r2SCAN predicts that cubic Al$_{18}$Ti$_{2}$Mg$_{3}$ (Fd-3m) has a mean linear thermal expansion at 300 K of 14.8 ppm/K, a mean linear thermal expansion from 300 to 1000 K of 16.0 ppm/K, a fully quasi harmonic thermal expansion at 300 K of 15.9 ppm/K, an electrons part of thermal expansion of 0.1 ppm/K, a mean Gruneisen parameter at 300 K of 1.72 and a thermal pressure at 300 K of 3.7 MPa/K.
r2SCAN gives NiPt3Si4 (P21/m) a mean linear thermal expansion at 300 K of 9.5 ppm/K, a mean linear thermal expansion from 300 to 1000 K of 10.2 ppm/K, a fully quasi harmonic thermal expansion at 300 K of 10.1 ppm/K, an electrons part of thermal expansion of 0.1 ppm/K, a mean Gruneisen parameter at 300 K of 2.01 and a thermal pressure at 300 K of 5.3 MPa/K.
r2SCAN gives oP10-iron tetraboride a mean linear thermal expansion at 300 K of 6.1 ppm/K, a mean linear thermal expansion from 300 to 1000 K of 8.7 ppm/K, a fully quasi harmonic thermal expansion at 300 K of 6.3 ppm/K, a mean Gruneisen parameter at 300 K of 1.41, a thermal pressure at 300 K of 4.9 MPa/K and a zero point swelling of 1.14 % of volume.
r2SCAN gives baddeleyite-type hafnium oxide a mean linear thermal expansion at 300 K of 5.7 ppm/K, a mean linear thermal expansion from 300 to 1000 K of 6.9 ppm/K, a fully quasi harmonic thermal expansion at 300 K of 5.8 ppm/K, a mean Gruneisen parameter at 300 K of 1.27, a thermal pressure at 300 K of 3.4 MPa/K and a zero point swelling of 0.59 % of volume. Measurements on it find a linear thermal expansion coefficient of 5.27 10⁻⁶/K (295 K, compiled room-temperature measurements).
r2SCAN predicts that chalcopyrite-type zinc tin phosphide has a mean linear thermal expansion at 300 K of 6.2 ppm/K, a mean linear thermal expansion from 300 to 1000 K of 7.0 ppm/K, a fully quasi harmonic thermal expansion at 300 K of 6.4 ppm/K, a mean Gruneisen parameter at 300 K of 0.82, a thermal pressure at 300 K of 1.3 MPa/K and a zero point swelling of 0.46 % of volume.
r2SCAN gives tetragonal Hf$_{5}$BN$_{4}$ (I4/m) a mean linear thermal expansion at 300 K of 6.5 ppm/K, a mean linear thermal expansion from 300 to 1000 K of 7.5 ppm/K, a fully quasi harmonic thermal expansion at 300 K of 6.7 ppm/K, a mean Gruneisen parameter at 300 K of 1.77, a thermal pressure at 300 K of 4.8 MPa/K and a zero point swelling of 0.53 % of volume.
r2SCAN predicts that tetragonal magnesium indium oxide (P4$_{1}$22) has a mean linear thermal expansion at 300 K of 6.2 ppm/K, a mean linear thermal expansion from 300 to 1000 K of 7.8 ppm/K, a fully quasi harmonic thermal expansion at 300 K of 6.4 ppm/K, a mean Gruneisen parameter at 300 K of 1.10, a thermal pressure at 300 K of 2.8 MPa/K and a zero point swelling of 0.75 % of volume.
r2SCAN gives Zr5Sb4 (P63/mcm) a mean linear thermal expansion at 300 K of 10.8 ppm/K, a mean linear thermal expansion from 300 to 1000 K of 11.2 ppm/K, a fully quasi harmonic thermal expansion at 300 K of 11.5 ppm/K, an electrons part of thermal expansion of 0.1 ppm/K, a mean Gruneisen parameter at 300 K of 1.98 and a thermal pressure at 300 K of 3.6 MPa/K.